First-principles data

r2SCAN gives the (01-12) surface of delafossite AgLuO2 [R-3m] a specific surface energy of 0.84 J/m2.
VASP (PBEsol) gives GaAs with 40% GaP, doped with 10^19.05 cm⁻³ Be, grown at 850 °C with anion share 0.7 a solute supersaturation Δμ of -0.679 eV.
Our DFT code (PBEsol) predicts that Si: the Si(001) surface with 1 Ge and 3 O added, and 1 Si removed, structure c1e753 has a relative energy (starting structure = 0) of -0.91 eV.
PBE predicts that CsLi<sub>2</sub>Pt<sub>6</sub> [#189] has a calculated density of 10.97 g cm⁻³, an energy relative to the most stable decomposition products of 33 meV/atom, an atomization energy per atom of 4.47 eV atom⁻¹ and an electronic density of states at the Fermi level N(E<sub>F</sub>) of 0.65 per eV per atom.
Our DFT code (LDA) gives Sn dissolved in Cu at 350°C under +0.6 GPa (remark: positive pressure is hydrostatic tension) a binding energy of a vacancy to the solute of 0.452 eV, a solute-induced relaxation volume of 10.2 Å^3, a hopping attempt frequency of 3.41 THz and a log10 of the impurity diffusion coefficient in cm² s⁻¹ of -16.27.
r2SCAN predicts that a (0001) slab of La<sub>3</sub>CuBeS<sub>6</sub> [#173] (remark: may be polar) has a specific surface energy of 0.52 J/m2.
r2SCAN+rVV10 gives BaScPb [I4/mmm] a net spin moment of 0.00 μB per atom.
r2SCAN gives Tb<sub>2</sub>HfN<sub>2</sub>S<sub>2</sub> [#160] (remark: 4f moments left out) a net spin moment of 0.00 μB per atom.
r2SCAN gives ErNi2Si2 [No. 129] a formation energy from the elements of -0.87 eV atom⁻¹.
r2SCAN predicts that a (100) slab of CaBe2Ge2-type BaPt<sub>2</sub>As<sub>2</sub> has an electron work function of 3.65 eV.
RPBE gives a (10-12) slab of LaCuPb [#186] a RPBE molecular adsorption energy of N<sub>2</sub> of -0.29 eV.
RPBE gives a (10-11) slab of Rh<sub>6</sub>AgGe<sub>3</sub>Sb [#187] a RPBE ΔE<sub>ads</sub>(*N) of -0.41 eV, a RPBE ΔE<sub>ads</sub>(*O) of 0.49 eV and a difference in energy of adsorption (N minus O) at the GGA-RPBE level of -0.89 eV.
r2SCAN+rVV10 gives BaThI6 [P-31c] a calculated density of 4.63 g cm⁻³, an energy relative to the most stable decomposition products of 58 meV/atom and an atomization energy per atom of 3.76 eV atom⁻¹.
r2SCAN predicts that Ni<sub>2</sub>RhZn<sub>2</sub> [#12] has a computed band gap of 0.00 eV.
PBE predicts that the HO–Si–Si–H dimer with O inserted into the dimer bond has a destabilisation due to strain and steric congestion of -0.09 eV per dimer.
r2SCAN+rVV10 predicts that a (010) slab of bismuthyl nitrate (BiO(NO<sub>3</sub>)) [#54] has an ionization potential (semilocal DFT) of 8.67 eV and an electron affinity at the semilocal level of 5.60 eV.
r2SCAN+rVV10 predicts that Ce(NH2)N [P21/m] has a net spin moment of 0.00 μB per atom.
r2SCANh predicts that Ac2ZnTiO6 [Fm-3m] has a mean atomic volume of 12.6 Å³/atom.
r2SCAN gives Ca<sub>3</sub>Si<sub>4</sub> [#11] a mean atomic volume of 22.6 Å³/atom.
r2SCAN, against HSE06's band edges gives hydrogen at an interstitial site in Rb<sub>4</sub>TiO<sub>4</sub> [#2] an interstitial hydrogen donor depth E<sub>C</sub> − E<sub>D</sub> of 1.33 eV, an acceptor CTL w.r.t. VBM of 2.97 eV and an ionisation energy of the defect's deepest level with respect to the closer band edge of 1.33 eV.
r2SCAN gives CsSiN2H [C2/c] a calculated density of 3.96 g cm⁻³, an energy relative to the most stable decomposition products of -7 meV/atom and an atomization energy per atom of 4.23 eV atom⁻¹.
HSE06 configuration-coordinate curves gives a 5 nm film of Ga<sub>18</sub>In<sub>18</sub>N<sub>36</sub> doped with strontium a capture barrier for electrons of 0.0529 eV.
Our DFT code (r2SCAN) predicts that Rh on GaP(110) has a Schottky barrier to the conduction band of 1.51 eV.
r2SCAN predicts that the (101) surface of LaIrZnSnSi [P4/nmm] has an electron work function of 3.10 eV.
r2SCAN predicts that hexagonal ditungsten trinitride has a net spin moment of 0.00 μB per atom.
r2SCAN+rVV10 predicts that KTl<sub>2</sub>InCl<sub>4</sub> [#42] has a net spin moment of 0.00 μB per atom.
VASP (PBEsol with hybrid band edges) predicts that 10^20.6 cm⁻³ Nb-doped WS<sub>2</sub> from growth at 1100 °C and anion share 0.7 has a log10 of the free hole concentration p in cm⁻³ of 20.60 and a solute supersaturation Δμ of 0.112 eV.
VASP (PBEsol) predicts that a crystal of BAs with beryllium doping of 10^19.2 per cm³, thermally annealed at 900 °C following 900 °C growth at anion share 0.2 under hydrogen at 10^−2 bar has a log10 of the free hole concentration p in cm⁻³ of 19.20, an acceptor ionization energy E<sub>A</sub> of 0.0454 eV, a log₁₀ solid solubility (cm⁻³) of 19.87 and a solute supersaturation Δμ of -0.308 eV.
VASP (PBE) gives Cu on the Pd(100) seed (−2% strain, 0.001 ML/s deposition at 289 K) a diffusion barrier on the terrace of 0.631 eV, an E<sub>a</sub> for step descent of 0.490 eV, a log₁₀(N<sub>isl</sub>/cm⁻²) of 12.78, a seed-layer fraction not covered at 1 monolayers of 1.10 % and an atoms entering the seed layer via the exchange mechanism of 0.0 %.
LDA predicts that delafossite-type NdCuO<sub>2</sub> (compare: mixture) (remark: 4f levels left out) has a computed LDA band gap of 2.22 eV. In the lab, it shows an optical gap of 3.14 eV (powder).
DD-r2SCANH predicts that beryllium aluminate (BeAl<sub>2</sub>O<sub>4</sub>) [#227] has a computed band gap of 10.83 eV. In experiments on BeAl2O4 (chrysoberyl, Pnma), the band gap is 9.0 eV (single crystal).
r2SCAN+rVV10 gives tricadmium silicate (Cd<sub>3</sub>SiO<sub>5</sub>) [#129] a formation energy from the elements of -1.94 eV atom⁻¹.